Calculated properties

formula; symmetry; case; method; ΔEf [eV atom⁻¹]; measured
LiCu₃W₄O₁₆; #1; -; r²SCAN; -1.87; -
Ti₂Mo₃Si₃; #87; -; r²SCAN; -0.63; -
B2 ScIr; #221; -; r²SCAN; -1.12; formation enthalpy = -180 kJ/mol, or -0.93 eV per atom (give or take 0.031, by direct synthesis calorimetry)
BaCa₇F₁₆; #225; -; PBE0; -4.06; -
CdSc₂O₄; #227; -; r2SCAN+rVV10; -3.16; -
MgZnGeS4; I-4; -; r²SCAN; -0.89; -
K₂Ag₂GeS₄; #70; -; r2SCAN+rVV10; -0.80; -
Ti₆PtAu; #200; -; r²SCAN; -0.54; -
Sc₉Al₃N₂; #164; -; r²SCAN; -0.90; -
Sr₂Sn; #62; -; r²SCAN; -0.75; -
Sr₂Ag₂Al; #43; -; r²SCAN; -0.28; -
Ti2W; P-3m1; no spin; r²SCAN; 0.02; -